* Cd4ZnTe5 (Cm), -1% biaxial strain in the (001) plane: PBEsol mh* (harmonic average over directions) 0.150 m_e, E_strain 1.284 meV atom⁻¹, avg. in-plane stress (+ = tension) -0.581 GPa
* Ag3BO3 (R32): r2SCAN (remark: doubtful: the average over energy may be far from the value at the Fermi level itself, and can even change the other way) electronic DOS in a window of about ±0.2 eV centered on the Fermi energy 0.204 states/eV per atom
* BiTe (P63/mmc): GFN1-xTB (tight binding) mean atomic volume 38.7 Å³/atom [observed: BiTe (P-3m1): volume = 33.89 Å³/atom (diffraction)]
* CuAl (P3m1): r2SCAN electronic DOS in a window of about ±0.2 eV centered on the Fermi energy 0.298 states/eV per atom
* B2NP (P3m1): TPSS electron effective mass 0.41 m_e
* GeS, sheet, -2.4% biaxial strain in its plane: LDA E_vac − E_VBM 5.46 eV
* MnMoCN (P-6m2): PBE electronic DOS in a window of about ±0.2 eV centered on the Fermi energy 0.650 states/eV per atom, spin polarization around the Fermi energy -9.92 %, largest local magnetic moment (spin contribution) 2.388 Bohr magnetons
* B4SbP3 (P-43m): rSCAN computed VBM–CBM gap 1.08 eV